First-principles data

At the DFT-r2SCAN level, Y6Ge2As3Se [P-1, No. 2] shows a density of states within about 0.4 eV of the Fermi level of 0.332 states/eV per atom.
At the MACE-MPA-0 (machine-learned potential) level, Ca3MnGa3Ge2 [P-62m] (remark: without LO-TO splitting) shows a highest zone-center phonon frequency of 196 cm-1.
At the PET-OMat-S (machine-learned potential) level, ordered In0.4Ga0.6P0.8As0.2 [Cm, No. 8] shows a lowest optical phonon at the zone centre (negative if imaginary) of 53.06 cm⁻¹.
According to OFR2, the (11-20) surface of MgZn4S3Te2 [R3m] (4.0 Å film) (remark: doubtful: it includes the strain energy of another functional's geometry) has a surface energy of 0.2 J/m2.
At the DFT-HSE06 level, BaMoO3 [P63/mmc] shows a density of states within about 0.4 eV of the Fermi level of 0.313 states/eV per atom.
According to rVV10, AgC4N3 [Ima2, No. 46] (remark: doubtful) has a hole mass (harmonic mean over directions) of 2.219 m_e.
According to DFT-r2SCAN, Co2HfCSi [Cmcm, No. 63] has a lattice constant a of 3.415 Å, a lattice constant b of 10.53 Å and a lattice constant c of 6.538 Å.
According to DFT (LDA), an iron substitutional on copper in GeCu2O4 [C2/c, No. 15] (1 in 8) (remark: doubtful: the moment doesn't fit the electron count, so bands are partly filled on this k-mesh) has a net spin moment of the cell of 3.86 μB and a largest spin moment on one atom of 3.665 μB.
According to DFT-PBEsol, the (11-20) surface of LaZnSi [P-6m2] (4.2 Å film) has a density of states within about 0.2 eV of the Fermi level of 1.061 states/eV per atom.
According to DFT-PBEsol, an arsenic substitutional on selenium (site 4 of 8) in ordered CuGa0.75Al0.25Se2 [P1, No. 1] (1 in 16) has a substitution energy of 1.2 eV.
At the MS0 level, pyrite-type FeF2 shows a largest spin moment on one atom of 3.742 μB. As measured, FeF2 (P42/mnm) has an ordered moment of 4.05 μB (for Fe, at a low temperature).
At the HSE06+D3 level, SbN2F5 [Immm, No. 71] shows a lattice constant a of 4.049 Å, a lattice constant b of 7.778 Å and a lattice constant c of 8.886 Å.
At the r2SCAN+D3(BJ) level, IrSF [P3m1, No. 156] shows a formation energy of -1.0 eV/atom.
At the MACE-MPA-0 (machine-learned potential) level, intermetallic Ta5Mo4Co [P4/mmm, No. 123] shows a volume of 16 Å³/atom.
At the OFR2 level, the tantalum tungsten molybdenum phosphide TaWMo4P6 [P1, No. 1] shows a density of states within about 0.4 eV of the Fermi level of 0.449 states/eV per atom.
At the DFT (LDA) level, a neutral tantalum-site vacancy (site 2 of 3) in tantalum tungsten carbide Ta3WC3 [R3m, No. 160] (28-atom cell) shows a density of states within about 0.4 eV of the Fermi level of 0.387 states/eV per atom.
At the HSEsol level, an aluminum substitutional on boron in Ta5B2Ge [I4/mcm, No. 140] (25% Al) shows a density of states within about 0.4 eV of the Fermi level of 0.286 states/eV per atom.
According to WC, a (100)-oriented surface of palladium nickel fluoride Pd2NiF8 [C2/m, No. 12] (8.9 Å film) (remark: not the ground state; doubtful: it includes the strain energy of another functional's geometry) has a surface energy of 0.8 J/m2.
At the DFT-PBEsol level, an antimony substitutional on tellurium (site 1 of 5) in ordered GeS0.375Te0.625 [Pm, No. 6] (1 in 10) (remark: doubtful) shows a substitution energy of 0.6 eV.
According to HSE03, an iron substitutional on cobalt in cobalt hafnium silicide Co2HfSi2 [I4/mmm, No. 139] (1 in 10) has a density of states within about 0.4 eV of the Fermi level of 0.311 states/eV per atom.
At the DFT-HSE06 level, a (110)-oriented surface of intermetallic CuInSn2 [P4/mmm, No. 123] (9.1 Å film) shows a work function of 4.0 eV.
According to r2SCAN+D3(BJ)-ATM, intermetallic Ag6Cu3Al2In [C2/m, No. 12] (remark: doubtful: it includes the strain energy of another functional's geometry) has an energy of mixing from Ag2CuAl and Ag2CuIn in the P4/mmm structure of 7.421 meV/atom.
According to PET-OMAD-S (machine-learned potential), Ca6HfSe6S2 [I4/mmm, No. 139] has a bulk modulus of 46 GPa.
At the DFT-PBEsol level, a (11-20)-oriented surface of cesium bromide CsBr [P6_3/mmc, No. 194] (12.4 Å film) shows a calculated smallest direct gap of 3.702 eV. In the lab, bulk CsBr (Pm-3m) shows a band gap of 7.3 eV.
At the r2SCAN+D3(BJ) level, an indium substitutional on bismuth in Bi2Ge3O9 [P6_3/m, No. 176] (1 in 4) shows a lattice constant a of 6.804 Å, a lattice constant c of 10.08 Å, a mean distance from the doped site to its 3 nearest neighbours of 2.101 Å and a change in volume per atom of -2.163 %.
According to DFT-r2SCAN, the iron cobalt silicide FeCo3Si2 [C2/m, No. 12] (remark: doubtful) has a net magnetic moment of 1.2 μB/atom.
At the DFT-HSE06 level, a phosphorus substitutional on antimony in KB2SbO6 [R-3, No. 148] (1 in 4) shows a calculated widest gap near the Fermi level of 5.585 eV and a calculated gap between filled and empty levels of 5.585 eV.
According to HSEsol, the silver zinc indium sulfide AgZn3InS5 [P1, No. 1] has a calculated widest gap near the Fermi level of 2.334 eV and a calculated gap between filled and empty levels of 2.334 eV.
At the MS1 level, a (101)-oriented surface of intermetallic Co2CuAl3 [P4/mmm, No. 123] (8.1 Å film) (remark: doubtful: it includes the strain energy of another functional's geometry) shows a surface energy of 2.3 J/m2.
According to DFT-r2SCAN, Ag substituting for Mg in MgCd3Po4 [I-42m] (1 in 4) (remark: doubtful) has a net spin moment of the cell of 0.254 μB and a largest spin moment on one atom of 0.024 μB.
According to DFT-HSE06, a bismuth substitutional on tellurium (site 5 of 5) in ordered GeSb2Se1.5Te2.5 [Cm, No. 8] (1 in 15) has a calculated widest gap near the Fermi level of 0.346 eV and a calculated gap between filled and empty levels of 0.000 eV.
According to DFT-r2SCAN, the tantalum platinum germanide TaPtGe [Pnma, No. 62] has a density of states within about 0.4 eV of the Fermi level of 0.481 states/eV per atom.